Calculations on mercury zinc sulfide (HgZn₃S₄) in Pm, no. 6 (under biaxial strain of +3% in the (010) plane) with PET-OMAD-S (machine-learned potential) yield a V/N of 21.3 A^3/atom.
With PET-OMat-S (machine-learned potential), we obtain for MnZn4 in Im-3m (+1% uniaxial strain along [001]) (remark: not the ground state) a V/N of 19.2 A^3/atom.
Calculations on BaZnSbF in P4/nmm with DFT-PBE yield a V/N of 24.7 A^3/atom. Experiment gives it a volume of 24.08 Å³/atom (293 K, diffraction).
With DFT-PBEsol, we obtain for orthorhombic MgSiN₂ in Pna2₁, no. 33 (under biaxial strain of +3% in the (010) plane) a V/N of 11.0 A^3/atom.
With DFT-PBE, we obtain for Cd2Hg2S3Te in P3m1 a V/N of 28.9 A^3/atom.
Calculations on S in P3₁21, no. 152 with PBE+D3(BJ)+SOC yield a V/N of 22.6 A^3/atom. In experiments on S (Fddd), the volume is 25.32 Å³/atom (diffraction).
Calculations on molybdenum carbide (MoC) in Cmcm, no. 63 with PET-MAD-S 1.6 (machine-learned potential) yield a V/N of 11.3 A^3/atom.
With MACE-MPA-0 (machine-learned potential), we obtain for Mo2Ir2NiSi4 in P3m1 a V/N of 15.7 A^3/atom.
With DFT-PBE, we obtain for Cu3SbSe4 in I-42m (+2% biaxial strain in the (001) plane) a V/N of 24.5 A^3/atom. As measured, unstrained Cu3SbSe4 (I-42m) has a volume of 22.59 Å³/atom (diffraction).
With rev-vdW-DF2, we obtain for niobium molybdenum rhenium sulfide (NbMo₂ReS₈) in P3m1, no. 156 (under biaxial strain of +1.5% in the (0001) plane) a V/N of 18.5 A^3/atom.
Calculations on MoSeTe in R3m with rev-vdW-DF2 yield a V/N of 22.8 A^3/atom.
Calculations on Mg2SnSiO6 in R3 (+1.5% biaxial strain in the (0001) plane) with DFT-r2SCAN yield a V/N of 10.2 A^3/atom.